Computed values

Formula & Symmetry & Case & Method & Remark & Result & experiment \\
\hline
sodium tantalum niobium oxide Na$_{2}$TaNbO$_{6}$ & No. 146 & - & MACE-MPA-0 (machine-learned potential) & - & volume per atom 13.4 Å³ per atom & - \\
PtNiSi & Pm & - & PBEsol & - & average distance from the Ni site to its first coordination shell 2.507 Å & - \\
zinc-blende HgTe & - & - & PBE+D3 & - & volume per atom 35.6 Å³ per atom & volume 33.50 Å³/atom (diffraction) \\
NbW$_{2}$Ge$_{3}$Si$_{3}$ & No. 107 & - & PET-OMat-S (machine-learned potential) & without LO-TO splitting & highest phonon wavenumber at q = 0 (without LO–TO splitting) 393 cm⁻¹ & - \\
Ba2PbTiO6 & Pmm2 & - & PBEsol & doubtful & directionally averaged hole effective mass (harmonic mean) 2.174 m_e & - \\
Al$_{4}$PAs$_{3}$ & No. 8 & - & PBE & - & ρ 3.305 g cm⁻³; average nearest-neighbor distance ⟨d$_{NN}$⟩ 2.435 Å; lattice parameter a 13.30 Å; b-axis length 4.015 Å; lattice parameter c 6.947 Å; conventional unit cell angle β 100.1 deg & - \\
fluorite-type SrF$_{2}$ & - & biaxial ε$_{∥}$ = -2%, (110) plane & PBE+D3(BJ)+SOC & - & E$_{strained}$ − E$_{unstrained}$ 5.438 meV per atom; mean in-plane stress σ$_{∥}$ (positive = tensile) -2.752 GPa & - \\
Ga2PAs & Cm & - & PET-OMAD-S (machine-learned potential) & - & heat of formation -0.35 eV/atom & - \\
ruthenium manganese cobalt silicide RuMnCoSi & No. 216 & - & WC & - & average DOS within approximately ±0.2 eV of the Fermi level 0.520 states/eV per atom; Fermi velocity averaged over the Fermi surface 1.754 10⁵ m/s; spin polarization P close to the Fermi level 97.45 %; maximum local spin moment 2.880 Bohr magnetons & - \\
SnSi2CGe2 & P3m1 & - & PW91 & - & average DOS within approximately ±0.2 eV of the Fermi level 0.276 states/eV per atom & - \\
cadmium zinc tungsten oxide CdZnW$_{2}$O$_{8}$ & No. 3 & - & PET-MAD-S 1.6 (machine-learned potential) & - & Hill shear modulus 36.62 GPa; VRH-averaged elastic modulus E 100.7 GPa; Poisson's ratio from the Hill-averaged bulk and shear moduli 0.374; longitudinal sound speed in the polycrystalline material 4.797 km/s; transverse acoustic velocity v$_{T}$ in polycrystalline form 2.149 km/s; elastic Debye temperature θ$_{D}$ 317.4 K & - \\
LaCr2B6 & Immm & - & SevenNet-l3i5 (machine-learned potential) & without LO-TO splitting & highest phonon wavenumber at q = 0 (without LO–TO splitting) 878 cm⁻¹ & - \\
lead mercury selenide PbHgSe$_{2}$ & No. 166 & at 1.5 GPa & PBE & - & lattice parameter a 4.238 Å; lattice parameter c 20.34 Å; ρ 8.907 g cm⁻³; average nearest-neighbor distance ⟨d$_{NN}$⟩ 2.943 Å; shortest Hg–X distance (X in the first shell) 2.908 Å; maximum distance from Hg to its first-shell neighbors 2.908 Å & - \\
Pd3Nb2Se8 & Pbam & - & r²SCAN & - & maximum distance from Se to its first-shell neighbors 2.647 Å & - \\
intermetallic IrCo$_{2}$ & No. 156 & uniaxially strained by +0.5% along [1-100] & PBE & - & lattice parameter a 2.653 Å; lattice parameter c 12.28 Å; ρ 13.81 g cm⁻³; average nearest-neighbor distance ⟨d$_{NN}$⟩ 2.527 Å; shortest Co–X distance (X in the first shell) 2.459 Å; maximum distance from Co to its first-shell neighbors 2.653 Å & - \\
Hf2MoN3 & P-3m1 & - & LAK & - & average DOS within approximately ±0.2 eV of the Fermi level 0.428 states/eV per atom & - \\